Simulation summary

PBE+D3(BJ) run on trigonal ordered In0.25Ga0.75Se0.75S0.25 (space group P3m1, trigonal), +1.5% uniaxial strain along [1-100] (remark: without LO-TO splitting) finished: ω_max(Γ) = 299 cm^-1
DFT (PBEsol) run on α-VSO5 (space group P4/n), spins ferromagnetic finished: V/N = 11.3 Å^3/atom; vs experimental value: VSO5 (P4/n): volume = 11.48 Å³/atom (diffraction)
rigid-ion Morse (force field) run on trigonal TiO2 (space group P3221, trigonal) finished: V/N = 19.2 Å^3/atom; vs experimental value: TiO2 (P42/mnm): volume = 10.41 Å³/atom (diffraction)
r2SCAN meta-GGA run on hexagonal TaMoN2 (space group P63/mmc, hexagonal), -1.5% biaxial strain in the (10-10) plane finished: calculated E_g = 0.00 eV
GW (G0W0@PBE) run on rock-salt PbTe (space group Fm-3m), +0.5% uniaxial strain along [001] finished: calculated E_g (direct) = 1.161 eV; vs experimental value: unstrained PbTe (rocksalt, Fm-3m): smallest direct gap = 0.32 eV (300 K, direct)
vdW-DF-C09 run on monoclinic I2O5 (space group P21/c, monoclinic), -1.5% biaxial strain in the (010) plane finished: electron effective mass = 0.73 m₀
WC run on Ga2AlAs3 (space group I-4m2) finished: bulk elastic modulus = 70 GPa
DFT (PBE) run on ordered HfS1.25Se0.75, atomically thin sheet finished: E_vac − E_CBM = 5.10 eV